Calculated properties

chalcopyrite zinc silicon nitride by r²SCANh → mean atomic volume 10 Å³ per atom
RbSnBi (No. 186) by DFT (PBE) → mean atomic volume 42 Å³ per atom
FeRuO₄ (No. 109) by r2SCAN meta-GGA → mean atomic volume 10 Å³ per atom
Nb5B12 (R-3m), no spin by r2SCAN meta-GGA → mean atomic volume 10 Å³ per atom
Na₄SnO₃ (No. 9) by r2SCAN meta-GGA → mean atomic volume 16 Å³ per atom
Cs2TeO3 (P-3) by r²SCANh → mean atomic volume 26 Å³ per atom
Cs₃AlO₃ (No. 14) by r2SCAN meta-GGA → mean atomic volume 23 Å³ per atom
Pb2Mg(BO3)2 (R-3m) by r²SCAN+rVV10 → mean atomic volume 11 Å³ per atom
NiZrF₆ (No. 148) by r²SCAN+U → mean atomic volume 14 Å³ per atom
SmCd₂Ga₂ (No. 74) by r2SCAN meta-GGA → mean atomic volume 21 Å³ per atom
CuMn₂S₄ (No. 227) by r2SCAN meta-GGA → mean atomic volume 17 Å³ per atom
RbCr₂O₄ (No. 12) by DFT (PBE) → mean atomic volume 14 Å³ per atom
LuPaIr₂ (No. 12) by DFT (PBEsol) → mean atomic volume 20 Å³ per atom
MgInAlTe₄ (No. 82) by HSEsol → mean atomic volume 33 Å³ per atom
HgIn (No. 166) by r2SCAN meta-GGA → mean atomic volume 26 Å³ per atom [experimental value: volume 24.12 Å³/atom (diffraction)]
LaMn₂Ge₂ (No. 139) by r²SCAN+rVV10 → mean atomic volume 20 Å³ per atom